crystal	symmetry	system	functional	V/N [Å³/atom]	experiment
cubic BaNbO₃	-	[110] axis strained uniaxially by +1.5%	GGA-PBE	14.1	unstrained BaNbO3 (Pm-3m): volume 13.18 Å³/atom (diffraction)
K₂CaC₂O₆	R-3m, #166	(0001) in-plane biaxial strain of +3%	r²SCAN	14.1	unstrained K2CaC2O6 (R-3m): volume 13.80 Å³/atom (diffraction)
PtSb₄	Ccce, #68	-	GGA-PBEsol	24.7	-
LaBi₂	Cmce, #64	(010) in-plane biaxial strain of +2%	PET-OMat-S (machine-learned potential)	34.6	-
NaAgCl₂	P4/mmm, #123	-	GGA-PBEsol	20.8	-
RuO₂	P4₂/mnm, #136	(001) in-plane biaxial strain of -2.4%	GGA-PBEsol	9.9	unstrained RuO2 (P42/mnm): volume 10.46 Å³/atom (diffraction)
Cu2O	Pn-3m	-	revPBE+D3	13.3	volume 12.97 Å³/atom (diffraction)
La2YTaO7	Cmmm	-	GGA-PBE	15.0	-